DFT results

crystal, symmetry, system, measured, functional, remark, calculated energy band gap [eV]
Ir3Rh2, I4/mmm, -, -, MS-B86bl, -, 0.00
YCoF6, "R-3, no. 148", -, -, WC, -, 0.00
Li2CdSn, "F-43m, no. 216", -, -, HSE06, -, 0.00
NbPtGe, "Pnma, no. 62", -, "band gap 0 eV (metallic, no gap)", OFR2, -, 0.00
TaAu2, P6/mmm, -, -, HSE06, -, 0.00
Hf4TiSSe9, "P3m1, no. 156", -, -, rVV10, -, 0.16
Se2F, C2/m, -, -, LDA, -, 0.00
SrPtCuGa2, P4/nmm, "+1.5% biaxial strain in the (001) plane, other dimensions held", -, r2SCAN+D3(BJ)-ATM, -, 0.00
RuB, P-6m2, -1.6% uniaxial strain along [11-20], -, HSE06, -, 0.00
Bi2LaAlO6, "P4/mmm, no. 123", -, -, r2SCAN, -, 0.00
Li3AgI4, "Pc, no. 7", -, -, DSH, -, 5.58
Y2WMoSi2C, "Cm, no. 8", -, -, HSE06, -, 0.00
ordered SnSe0.75Te0.25, -, "two-dimensional structure, +2.25% biaxial strain in its plane", -, GW (G₀W₀@r2SCAN), -, 2.32
Fe3CoMn2, "C2/m, no. 12", -1.6% biaxial strain in the (001) plane, -, HSEsol, -, 0.00
Nb7Ge, "I4/mmm, no. 139", -, -, AM05, -, 0.00
wurtzite-stannite copper zinc silicon selenide, -, -1% biaxial strain in the (010) plane, "unstrained Cu2ZnSiSe4 (wurtz-stannite, Pmn21): band gap 2.2 eV (300 K, indirect)", HSE06, -, 1.78
In2Ga5Bi7, R3m, -, -, LAK, -, 0.00
Ag5Au2, "I4/mmm, no. 139", +1% biaxial strain in the (100) plane, -, PBEsol, -, 0.00
YAu4Ag2, I4/mmm, +1% biaxial strain in the (001) plane, -, r2SCAN, -, 0.00
BaPd2Te4, "P21/m, no. 11", -, -, HSE06, -, 0.75
Cd3BeS2Te2, "Pm, no. 6", -0.75% biaxial strain in the (001) plane, -, LC-ωPBE, -, 6.10
ordered SrTe0.8Se0.2, "C2/m, no. 12", -, -, vdW-DF2, -, 2.10
Ti3Pd4Si4, Immm, -, -, r2SCAN+SOC, -, 0.00
In3PAsSb, "Pm, no. 6", "-3.6% uniaxial strain along [100], other dimensions held", -, SCAN, doubtful: the gap is so narrow that the bands may be crossed or inverted, 0.02
Cu2Ag7, "P-31m, no. 162", at 12 GPa, -, rMS-RPBEl, -, 0.00
V12Mo2SiGe, "Fm-3, no. 202", -, -, vdW-DF2, -, 0.00
AuIn2, Fm-3m, -, "band gap 0 eV (a metal, no gap)", PBEsol, -, 0.00
BiNi2GaO6, "R3, no. 146", -, -, LDA, -, 0.00
Sr3TaN3, "Cmcm, no. 63", -, -, HSE06, -, 1.69
GeAsS3, "C2/m, no. 12", on the lattice of SiAsS3, -, evGW0@r2SCAN, -, 2.24
Ga3Al2PSb4, R3m, -2.4% uniaxial strain along [11-20], -, LDA, -, 0.00
Mg3SSeTe, Imm2, -, -, BLYP+D3(BJ), -, 2.37